DFT results

rhombohedral NiCu$_3$ (space group R$\bar{3}$m) (+2% (0001) biaxial strain) was studied in MEAM (force field), where its volume per atom equals 12 Å^3/atom.

Within DFT (PBE), Ge5Sn (space group P-62m) is found to have a volume per atom of 26 Å^3/atom.

Within MACE-MPA-0+D3(BJ) (machine-learned potential), Hg2SnSe4 (space group I-4) (-1% biaxial strain in the (001) plane) is found to have a volume per atom of 28 Å^3/atom. When unstrained Hg2SnSe4 (I-4) is measured, the volume is 27.55 Å³/atom (diffraction).

LuY2O4Cl (space group P4/mmm) (at 9 GPa) was studied in PET-OMAD-S (machine-learned potential), where its volume per atom equals 14 Å^3/atom.

NaZn4Sb2 (space group R-3m) was studied in DFT (PBE), where its volume per atom equals 23 Å^3/atom.

Within DFT (PBEsol), trigonal InGaNAs (space group P3m1) is found to have a volume per atom of 19 Å^3/atom.

Within non-SCC DFTB (tight binding), triclinic SiO$_2$ (space group P1) (-1.2% (001) biaxial strain) is found to have a volume per atom of 16 Å^3/atom. In experiments on unstrained SiO2 (P1), the volume is 14.74 Å³/atom (diffraction).

Within DFT-LDA, orthorhombic AlInN$_2$ (space group Pmma) is found to have a volume per atom of 16 Å^3/atom.

orthorhombic BaCaTi$_2$O$_6$ (space group Amm2) (-1.5% (001) biaxial strain) was studied in DFT (r2SCAN), where its volume per atom equals 12 Å^3/atom.

monoclinic GeSi$_2$N$_4$ (space group Pm) (+3% (001) biaxial strain) was studied in PET-MAD-S 1.6 (machine-learned potential), where its volume per atom equals 11 Å^3/atom.

trigonal Cu$_9$In$_2$Sn (space group P$\bar{3}$m1) was studied in DFT (PBEsol), where its volume per atom equals 14 Å^3/atom.

Within PET-OMAD-S (machine-learned potential), WNb2 (space group P-3m1) (-0.5% biaxial strain in the (0001) plane) is found to have a volume per atom of 17 Å^3/atom.